Benchmark for CsCl-type PuRu

### Density
| source | value | notes |
|---|---|---|
| DFT (PBE) | 14.79 g/cm³ | calculated |
| r2SCAN meta-GGA | 14.6 g/cm³ | calculated |
| measured | 14.87 g/cm³ | CsCl type, from X-ray cell |

### Volume
| source | value | notes |
|---|---|---|
| r2SCAN meta-GGA | 19.6 Å³/atom | calculated |
| DFT (PBE) | 19.38 Å³/atom | calculated |
| measured | 19.03 Å³/atom | diffraction |